First-principles data

BaSrZrO₄ [Pbcm] was studied in r²SCAN, where its density equals 5.57 g/cm3, its E_hull (compound itself excluded from the hull) equals 33 meV per atom and its E_coh per atom equals 6.37 eV atom⁻¹. Within r²SCAN, CrCo4Ga2Si [P4/mmm] is found to have a magnetic moment of 0.57 μB/atom. Within r2SCAN+rVV10, CuCoSe₂Br₄ [C2] is found to have a magnetic moment of 0.00 μB/atom. Within r2SCAN+rVV10, LaSeBr [P2₁/c] is found to have a density of 5.14 g/cm3 and an E_coh per atom of 5.12 eV atom⁻¹. Within r2SCAN+rVV10, GaGeTe [P-3m1] is found to have a calculated E_gap of 0.61 eV. Na₂Os₂O₉ [R-3] was studied in r²SCAN, where its heat of formation equals -1.16 eV atom⁻¹. Within r2SCAN+rVV10, Zn₂GaPN₄ [I-4] is found to have an average volume per atom of 10.5 Å³/atom. Within r2SCAN+D4, (N2S3)(AsF6)2 [P1] is found to have a heat of formation of -1.61 eV atom⁻¹. VP₂O₇ [Fdd2] was studied in r2SCAN+U, where its average volume per atom equals 12.8 Å³/atom. As measured, VP2O7 (P21) has a volume of 12.38 Å³/atom (diffraction). Within r²SCAN, Li₂ThO₃ [Cmmm] is found to have a heat of formation of -2.97 eV atom⁻¹. Within r2SCAN+U+rVV10, CoReO₄ [Immm] is found to have a maximum on-site magnetic moment of 2.53 μ_B, a magnetisation μ0M of 0.00 T and an energy by which FM order is favored over the best competing order of -33.6 meV per magnetic atom. Within r²SCAN, Ce3V2N6 [I4/mmm] is found to have a density of 7.11 g/cm3, an E_coh per atom of 6.13 eV atom⁻¹ and an electronic density of states at the Fermi level N(EF) of 0.40 per eV per atom. Within PBE, Ni8P [I4/mmm] is found to have a density of 8.59 g/cm3, an E_hull (compound itself excluded from the hull) of 82 meV per atom, an E_coh per atom of 4.73 eV atom⁻¹ and an electronic density of states at the Fermi level N(EF) of 1.21 per eV per atom. Cu₄Mn₅F₁₈ [P2₁/c] was studied in r²SCAN, where its density equals 4.36 g/cm3, its E_hull (compound itself excluded from the hull) equals 1 meV per atom and its E_coh per atom equals 4.20 eV atom⁻¹. Ba₂CoAsO₆ [R-3m] was studied in r²SCAN (remark: the magnetic order is undecided), where its magnetic moment equals 0.04 μB/atom. ordered Ga₀.₂Al₀.₈As [Cc] was studied in r2SCAN+rVV10, where its magnetic moment equals 0.00 μB/atom. ScRu₂ [Fd-3m] was studied in PBE, where its magnetic moment equals 0.00 μB/atom. Within r2SCAN+U, Ag2NiPdF6 [R-3] is found to have a density of 6.31 g/cm3. Within r²SCAN, Cs2UO4 [I4/mmm] is found to have an average volume per atom of 20.7 Å³/atom. MnO(OH)₂ [C2/m] was studied in r2SCAN+U, where its maximum on-site magnetic moment equals 2.49 μ_B, its magnetisation μ0M equals 0.00 T and its energy by which FM order is favored over the best competing order equals -8.3 meV per magnetic atom. BiRhSe [P2₁3] was studied in HSE06, where its calculated E_gap equals 0.72 eV. CsY2F7 [Cmmm] was studied in r²SCAN, where its calculated E_gap equals 7.60 eV. BaHgSe₂ [Pmc2₁] was studied in r2SCAN+rVV10, where its density equals 6.55 g/cm3, its E_hull (compound itself excluded from the hull) equals 20 meV per atom and its E_coh per atom equals 3.44 eV atom⁻¹. Co₂P [Fm-3m] was studied in r2SCAN+rVV10, where its heat of formation equals -0.47 eV atom⁻¹. Experimentally, Co2P (Pnma) has a formation enthalpy of -196 kJ/mol (298 K). Within r²SCAN, SrMnIrO₆ [P312] is found to have an average volume per atom of 13.3 Å³/atom. Within r²SCAN, Ti₄Ni₄Be₂Si₅ [I4/mmm] is found to have a heat of formation of -0.70 eV atom⁻¹. Within r²SCAN, Mo₃S₄ [P6₃/m] (spin-restricted) is found to have an average volume per atom of 18.4 Å³/atom. Experimentally, Mo3S4 (R-3) has a volume of 18.99 Å³/atom (diffraction). Within PBE, CeTa4B5 [Cmmm] is found to have an average volume per atom of 12.9 Å³/atom. MnCrO2(OH)2 [Cc] was studied in r2SCAN+U, where its magnetic moment equals 0.12 μB/atom. Li₂TiF₆ [P-31m] was studied in r²SCAN, where its compression modulus equals 68 GPa. Within r2SCAN+U, Cs₂CuMnF₆ [I4/mmm] is found to have a maximum on-site magnetic moment of 4.16 μ_B and a magnetisation μ0M of 0.43 T. CePrAl₂O₆ [R32] was studied in PBE, where its density equals 6.50 g/cm3 and its E_hull (compound itself excluded from the hull) equals 1 meV per atom.